{"compound": "Ta2PSbS2", "space_group": "Cm", "method": "PET-OMAD-S (machine-learned potential)", "remark": "without LO-TO splitting", "highest-frequency Γ mode without LO–TO splitting [cm^-1]": 404}
{"compound": "Ge3N4", "space_group": "I-43d", "method": "revPBE+D3(BJ)", "remark": "without LO-TO splitting", "highest-frequency Γ mode without LO–TO splitting [cm^-1]": 825, "measured": "Ge3N4 (Fd-3m): highest zone-centre phonon = 854 cm⁻¹ (polycrystal, Raman)"}
{"compound": "C (carbon)", "space_group": "Fd-3m", "system": "+3% axial strain in the [001] direction", "method": "PBE", "remark": "without LO-TO splitting", "highest-frequency Γ mode without LO–TO splitting [cm^-1]": 1266, "measured": "unstrained C (diamond, Fd-3m): highest zone-centre phonon = 1332 cm⁻¹ (single crystal, T2g, Raman)"}
{"compound": "CoPd3SiGe3", "space_group": "Pm", "method": "MACE-MPA-0 (machine-learned potential)", "remark": "without LO-TO splitting", "highest-frequency Γ mode without LO–TO splitting [cm^-1]": 274}
{"compound": "ε-iron monosilicide", "method": "PBE", "remark": "without LO-TO splitting", "highest-frequency Γ mode without LO–TO splitting [cm^-1]": 464, "measured": "highest zone-centre phonon = 454 cm⁻¹ (cubic B20, single crystal, 4 K, far-infrared reflectivity)"}
{"compound": "Cs4BiTaBr12", "space_group": "P-3m1", "method": "PET-MAD-S 1.6+D3(BJ) (machine-learned potential)", "remark": "without LO-TO splitting", "highest-frequency Γ mode without LO–TO splitting [cm^-1]": 224}
{"compound": "HfS2", "system": "sheet", "method": "PBE", "remark": "without LO-TO splitting", "highest-frequency Γ mode without LO–TO splitting [cm^-1]": 316}
{"compound": "Hf4CoIr3Sb4", "space_group": "P-43m", "method": "LDA", "remark": "without LO-TO splitting", "highest-frequency Γ mode without LO–TO splitting [cm^-1]": 237}
{"compound": "CsKTe", "space_group": "F-43m", "method": "PET-OMAD-S+D3(BJ) (machine-learned potential)", "remark": "without LO-TO splitting", "highest-frequency Γ mode without LO–TO splitting [cm^-1]": 96}
{"compound": "Nb2Si4C3Ge3", "space_group": "P3m1", "method": "PET-OMAD-S (machine-learned potential)", "remark": "without LO-TO splitting", "highest-frequency Γ mode without LO–TO splitting [cm^-1]": 737}
{"compound": "Pb3MgNb2O9", "space_group": "P-3m1", "method": "r²SCAN", "remark": "without LO-TO splitting", "highest-frequency Γ mode without LO–TO splitting [cm^-1]": 827}
{"compound": "InSc2AlN4", "space_group": "P3m1", "method": "PET-OMAD-S (machine-learned potential)", "remark": "without LO-TO splitting", "highest-frequency Γ mode without LO–TO splitting [cm^-1]": 714}